Calculated properties

Task: estimate the r²SCAN result for mattagamite (cobalt ditelluride).
Answer: incompressibility 75 GPa

Q: What does r2SCAN+rVV10 give for In2AgCsTe4 [P3_121]?
A: The incompressibility is 24 GPa.

Q: What does r²SCAN give for BeTi3B5 [R32]?
A: The incompressibility is 234 GPa.

Task: estimate the r²SCAN result for Ta2SiO6 [P4_2/mnm].
Answer: incompressibility 291 GPa

Task: estimate the PBEsol result for TcMoSc5C7 [Amm2].
Answer: incompressibility 179 GPa

Q: What does r2SCAN+U give for copper(II) tantalate (CuTa2O6) [P2_1/c]?
A: The incompressibility is 196 GPa.

Task: estimate the r2SCAN+rVV10 result for AgRhS2 [R3m].
Answer: incompressibility 105 GPa

Q: What does r²SCAN give for Ga2PtTe2 [R-3m]?
A: The incompressibility is 33 GPa.

Q: What does r2SCAN+U give for Cu11Y6O24 [P-1]?
A: The incompressibility is 155 GPa.

Q: What does r2SCAN+rVV10 give for SnBiTe3 [R-3]?
A: The incompressibility is 24 GPa.

Q: What does r2SCAN+rVV10 give for CuNa2AsS4 [Pc]?
A: The incompressibility is 31 GPa.

Task: estimate the r²SCAN result for Ca2AgI5 [C2/m].
Answer: incompressibility 11 GPa

Task: estimate the r2SCAN+rVV10 result for OsAsS [P2_1].
Answer: incompressibility 184 GPa

Task: estimate the r2SCAN+rVV10 result for BiLiSe2 [R-3m].
Answer: incompressibility 43 GPa

Q: What does r2SCAN+U give for Nb2V4O9 [Pbcn]?
A: The incompressibility is 165 GPa.

Q: What does r2SCAN+U give for LiTiWO4 [P4122]?
A: The incompressibility is 96 GPa.

Q: What does r2SCAN+rVV10 give for Be4TeSe3 [I-42m]?
A: The incompressibility is 75 GPa.

Task: estimate the r²SCAN result for Dy6ReO12 [R-3].
Answer: incompressibility 160 GPa

In the lab, BiTeBr (P3m1) shows a bulk modulus of 22 GPa (ordered layered BiTeI-type, P3m1, powder, 300 K, high-pressure X-ray diffraction).
Task: estimate the r2SCAN+rVV10 result for bismuth tellurium bromide (BiTeBr) [P3m1].
Answer: incompressibility 22 GPa

Task: estimate the r²SCAN result for Sn3Ta2Zr3 [P6_3/mcm].
Answer: incompressibility 132 GPa

Task: estimate the r²SCAN result for Sc2LuNdO6 [Pmn2_1].
Answer: incompressibility 178 GPa

Task: estimate the PBEsol result for Sc5Si9 [Amm2].
Answer: incompressibility 103 GPa

Task: estimate the r2SCAN+U result for Cs3Mg3VW3O16 [R3c].
Answer: incompressibility 21 GPa

Q: What does r²SCAN give for InBiSe2 [C2]?
A: The incompressibility is 20 GPa.